First-principles data

With r²SCAN, we obtain for SnPbO2 [Cm] an electron effective mass of 0.34 m₀.
Calculations on NiPdCoFe [Pmmm] (biaxially strained by -3% in the (100) plane) with GGA-PBEsol yield a near-Fermi-level density of states (DOS, window half-width ≈ 0.2 eV) of 0.785 states/eV per atom, a spin polarisation of the electronic states near the Fermi level of -61.03 %, a largest atomic spin magnetic moment of 2.836 μB, an E_strained − E_unstrained of 20.32 meV/atom and a mean in-plane stress σ∥ (positive = tensile) of -9.578 GPa.
Calculations on Ru [Fm-3m] with GGA-PBE yield a stiffness matrix element C44 of 248.9 GPa, a νH of 0.244, a polycrystalline longitudinal elastic wave velocity vl of 6.803 km/s, a vt (polycrystal) of 3.957 km/s and a ΘD (elastic) of 544.2 K. In experiments on Ru (A3, P63/mmc), the Debye temperature is 580 K. In experiments on Ru (hcp, P63/mmc), the Poisson's ratio is 0.25 (298 K, annealed), the longitudinal speed of sound is 6530 m/s (293 K) and the transverse speed of sound is 3740 m/s.
With GGA-PBEsol, we obtain for HfTaN2 [P-6m2] (at 2 GPa) a volume of 10.8 Å³ per atom.
Calculations on Au2LiPt [P2/m] with GGA-PBEsol yield a near-Fermi-level density of states (DOS, window half-width ≈ 0.4 eV) of 0.373 states/eV per atom.
With GGA-PBE, we obtain for Co7Si4 [P-6m2] (spins ferromagnetic) a volume of 11.3 Å³ per atom.
Calculations on Ga2SbBi [R3m] (with the lattice vectors of Al2SbBi) with MACE-MPA-0 (machine-learned potential) (remark: without LO-TO splitting) yield an ω_max(Γ) of 188 cm-1.
Calculations on SnSi3O8 [Cmmm] (biaxially strained by +2% in the (001) plane) with PET-OMat-S (machine-learned potential) yield an E_strained − E_unstrained of 8.137 meV/atom and a mean in-plane stress σ∥ (positive = tensile) of 6.735 GPa.
Calculations on InAg [Pm-3m] with GGA-PBEsol yield a formation enthalpy of 0.03 eV per atom.
With revTPSS, we obtain for a 2D form of As4P3Br3 (uniaxial strain of +2.4% parallel to the shortest primitive vector) (remark: doubtful) a VBM depth below vacuum of 5.46 eV.
With GGA-PBEsol, we obtain for Au2SbCl [R3m] a mass density of 8.977 g/cm³, a mean distance to the closest neighbouring atom of 2.480 Å, a cell parameter a of 3.830 Å, a lattice constant c of 24.08 Å and an avg. NN distance at the Sb site (4 neighbors) of 2.611 Å.
With GGA-PBE, we obtain for V2Se8I [I422] (-1.5% strain applied along the [110] axis) a cell parameter a of 9.730 Å, a lattice constant c of 12.54 Å, a mass density of 4.815 g/cm³, a mean distance to the closest neighbouring atom of 2.481 Å, a distance from selenium to the closest atom in its first coordination shell of 2.361 Å and a maximum first-shell bond length around selenium of 2.637 Å.
Calculations on PbCdTe2 [P3m1] with MACE-MPA-0 (machine-learned potential) yield a stiffness matrix element C11 of 35.67 GPa, a stiffness matrix element C12 of 19.66 GPa, a stiffness matrix element C13 of 22.30 GPa, a stiffness matrix element C33 of 43.56 GPa and a stiffness matrix element C44 of -1.02 GPa.
Calculations on Sc2GaAlO6 [Cm] (+1.5% uniaxial strain along [100]) with SCAN yield an electron effective mass of 0.62 m₀.
Calculations on trigonal selenium with r²SCAN yield a GH of 7.74 GPa, a Young's modulus (Voigt–Reuss–Hill average) of 19.66 GPa, a stiffness matrix element C11 of 13.49 GPa, a stiffness matrix element C12 of 5.41 GPa and a stiffness matrix element C13 of 13.83 GPa. In the lab, it shows a shear modulus of 9 GPa, a Young's modulus of 23.4 GPa (hexagonal, isotropic average from single-crystal elastic constants, ultrasonics), a C11 of 18.7 GPa (hexagonal, single crystal, 300 K), a C12 of 6.6 GPa (at room temperature, on a single crystal) and a C13 of 25.2 GPa (trigonal, single crystal, 298 K).
With SCAN, we obtain for Mg2CdCaTe4 [Cm] (remark: doubtful: it includes the strain energy of another functional's geometry) a formation enthalpy of -0.98 eV per atom.
Calculations on cubic cadmium sulfide [F-43m] with GGA-PBEsol (remark: without LO-TO splitting) yield an ω_max(Γ) of 232 cm-1. Experimentally, CdS (F-43m) has a highest zone-centre phonon of 246 cm⁻¹ (film, 4.1 nm, 100 K, in situ resonant Raman).
Calculations on L21 GaCoFe2 with PET-OMat-S (machine-learned potential) yield a volume of 11.9 Å³ per atom. As measured, GaCoFe2 (Fm-3m) has a volume of 11.99 Å³/atom (diffraction).
With AM05, we obtain for MgTi2O5 [Pmmn] a theoretical minimum vertical band gap of 3.077 eV. Experimentally, MgTi2O5 (Cmcm) has a band gap of 3.6 eV (298 K).
Calculations on NbTaZrN3 [Imm2] (biaxially strained by +1.2% in the (001) plane) with r²SCAN yield a near-Fermi-level density of states (DOS, window half-width ≈ 0.2 eV) of 0.369 states/eV per atom, an E_strained − E_unstrained of 4.818 meV/atom and a mean in-plane stress σ∥ (positive = tensile) of 5.801 GPa.
Calculations on Zn3Sn [I4/mmm] with GGA-PBE yield a near-Fermi-level density of states (DOS, window half-width ≈ 0.2 eV) of 0.393 states/eV per atom and a mean magnitude of the group velocity on the Fermi surface of 12.87 10⁵ m/s.
Calculations on Al6GaAs7 [I-4m2] with PET-OMat-S+D3(BJ) (machine-learned potential) yield a stiffness matrix element C44 of 51.96 GPa, a νH of 0.268, an empirical-model Hv of 6.001 GPa, a polycrystalline longitudinal elastic wave velocity vl of 5.642 km/s, a vt (polycrystal) of 3.179 km/s and a ΘD (elastic) of 371.3 K.
Calculations on a 2D form of SnSSe (with the lattice vectors of WSSe) with GGA-PBEsol (remark: doubtful) yield a vacuum work function of 5.39 eV.
With r²SCAN, we obtain for barium calcium tantalate (Ba3CaTa2O9) [P63/mmc] an electron effective mass of 0.91 m₀.